| compound | space group | case | functional | remark | cell volume per atom [A^3/atom] | measured |
|---|---|---|---|---|---|---|
| tetragonal Ge1 Hf1 La1 | P4/nmm, No. 129 | - | optB86b-vdW | - | 24.7 | - |
| chalcopyrite ZnGeP2 | - | under biaxial strain of -1% in the (110) plane | SevenNet-0 (machine-learned potential) | - | 20.3 | unstrained ZnGeP2 (I-42d): volume = 20.05 Å³/atom (diffraction) |
| Mg3ZnS4 | P-43m | - | DFT (r2SCAN) | - | 21.9 | - |
| rhombohedral I6 K2 Sc1 Tl1 | R3, No. 146 | - | DFT (LDA) | - | 40.2 | - |
| hexagonal As1 Ca1 Cd1 H1 | P6_3mc, No. 186 | +1.5% strain applied along the [11-20] axis | optB88-vdW | - | 20.8 | - |
| hexagonal Hf1 N6 Ti5 | P-6m2, No. 187 | - | r2SCAN-L | - | 9.9 | - |
| monoclinic Ga1 La4 P1 S2 | P2/m, No. 10 | - | DFT (r2SCAN) | - | 27.7 | - |
| monoclinic Al1 Er1 Ir2 La1 | C2, No. 5 | - | SevenNet-0 (machine-learned potential) | - | 21.5 | - |
| hexagonal S1 Ta1 | P6_3/mmc, No. 194 | - | PET-OMat-S (machine-learned potential) | - | 15.4 | - |
| monoclinic Cl2 Hg1 S2 Sb2 | C2/m, No. 12 | - | PET-OMat-S (machine-learned potential) | doubtful: it relaxed to a cell whose proportions differ from the given one's by over 8% | 31.0 | - |
| monoclinic In1 Nb1 O4 | P2/c, No. 13 | - | DFT (r2SCAN) | - | 12.1 | volume = 11.96 Å³/atom (diffraction) |
| cubic Ag1 Cl6 Cs2 Rh1 | Fm-3m, No. 225 | - | DFT (r2SCAN) | - | 26.4 | - |
| trigonal Se | - | - | r2SCAN+D3(BJ) | - | 27.0 | volume = 26.10 Å³/atom (diffraction) |
| tetragonal B1 Pt3 Y1 | P4mm, No. 99 | - | DFT (r2SCAN) | - | 15.8 | - |
| m-GaTe | - | - | rVV10 | - | 31.4 | volume = 29.94 Å³/atom (diffraction) |
| orthorhombic Ba1 O4 Y2 | Cmcm, No. 63 | - | DFT (r2SCAN) | - | 15.8 | - |